Calculated properties

Calculations on In on the Sn site (In_Sn) in a sheet of PtZrSnSe6 (1 in 4) with DFT (PBEsol) yield a work function of 5.74 eV.

With hybrid DFT (HSE06), we obtain for a two-dimensional crystal of Sb2Se2Te (R3m) (3 layers) a computed band gap of 0.19 eV.

Calculations on a (11-20)-oriented surface of NaTaN2 (R-3m) (9.3 Å film) with HSE06@PBE yield a computed smallest direct gap of 2.618 eV.

Calculations on a neutral Ni antisite on the Si site (Ni_Si) (next to 1 Ni, 3 Pd and 6 Si) in PdNiSi4 (R-3m) (24-atom cell, from the pure elements) with PET-OMat-S (machine-learned potential) (remark: doubtful: it relaxed to a cell whose proportions differ from the given one's by over 8%) yield a formation energy of -0.31 eV.

Calculations on PtPb4 (P4/nbm) with EAM (force field) (remark: doubtful: it relaxed to a cell whose proportions differ from the given one's by over 8%) yield a volume of 29.1 Å³/atom. In the lab, it shows a volume of 26.55 Å³/atom (diffraction).

Calculations on HfZrSiGeO8 (I-4) with DFT (PBE) yield a density of 6.654 g/cm³, a mean distance to the nearest neighbour of 1.800 Å, a lattice constant a of 4.837 Å, a lattice constant c of 10.63 Å, a mean distance from Ge to its 4 nearest neighbours of 1.786 Å and a mean distance from Si to its 4 nearest neighbours of 1.674 Å.

Calculations on BaSrZrTiO6 (F-43m) with MACE-MPA-0 (machine-learned potential) yield a volume of 13.8 Å³/atom.

Calculations on Sr2ZrNbO6 (P4/m) with DFT (PBE) (remark: doubtful: it includes the strain energy of another functional's geometry) yield a formation energy of -3.03 eV/atom.

With DFT (PBE), we obtain for Si on the Sb site (Si_Sb) (site 2 of 2) in Al4AsPSb2 (Pm) (1 in 8) a computed gap between filled and empty levels of 0.000 eV.

Calculations on CuH2 (P42/mnm) with MS2 yield a density of states within about 0.2 eV of the Fermi level of 0.168 states/eV per atom.

With SevenNet-l3i5 (machine-learned potential), we obtain for NaYS2 (sodium yttrium sulfide) (R-3m) a formation energy of -1.86 eV/atom.

With DFT-LDA, we obtain for a (001)-oriented surface of Ge2Si3 (C2/m) (16.0 Å film, hydrogen-capped) a computed band gap of 0.95 eV.